{"formula": "LuFe4Al8", "sg": "I4/mmm", "case": "at 4 GPa", "experimental value": "LuFe4Al8 (I4/mmm) at ambient pressure: volume = 14.77 Å³/atom (diffraction)", "xc": "PBEsol", "volume [Å³ per atom]": 14}
{"formula": "orthorhombic Pt2GeSi", "sg": "Pmc2_1, #26", "xc": "LDA", "density of states within about 0.4 eV of the Fermi level [states/eV per atom]": 0.253}
{"formula": "orthorhombic Ca2Sr2As2O", "sg": "Cmm2, #35", "xc": "PBE0@PBE", "calculated smallest direct gap [eV]": 2.836}
{"formula": "tetragonal Sn2LaKO6", "sg": "P4/mmm, #123", "case": "+2.4% equibiaxial strain in (001)", "xc": "PBEsol", "volume [Å³ per atom]": 14}
{"formula": "ZnSnTe2", "case": "sheet", "xc": "PBEsol", "remark": "without LO-TO splitting", "top optical phonon [cm⁻¹]": 213}
{"formula": "rhombohedral Zn2STe", "sg": "R3m, #160", "case": "uniaxial strain ε = +1.5% along [0001]", "xc": "Stillinger-Weber (force field)", "energy relative to the unstrained cell [meV/atom]": 1.626, "uniaxial stress, positive in tension [GPa]": 1.425}
{"formula": "Ni3Ag3Sn2", "sg": "P4mm", "case": "+1.5% shear strain between [110] and [001]", "xc": "MACE-MPA-0 (machine-learned potential)", "energy relative to the unstrained cell [meV/atom]": 0.338, "shear stress [GPa]": 0.446}
{"formula": "NbWTe4", "case": "sheet", "xc": "revPBE", "work function [eV]": 4.8}
{"formula": "alpha-Zr", "sg": "P6_3/mmc, #194", "xc": "PBEsol", "lowest optical phonon at the zone centre (negative if imaginary) [cm⁻¹]": 62.42}
{"formula": "PtS", "sg": "P42/mmc", "case": "+1% biaxial strain in the (100) plane", "experimental value": "unstrained PtS (P42/mmc): volume = 18.36 Å³/atom (diffraction)", "xc": "PBEsol", "volume [Å³ per atom]": 18}
{"formula": "monoclinic Ga8Te3Se3S2", "sg": "Pm, #6", "xc": "r2SCAN+D3(BJ)", "energy of formation [eV per atom]": -0.6}
{"formula": "h-BN", "sg": "P63/mmc", "case": "-1.5% biaxial strain in the (0001) plane", "xc": "r2SCAN", "mean electron mass [electron masses]": 0.54}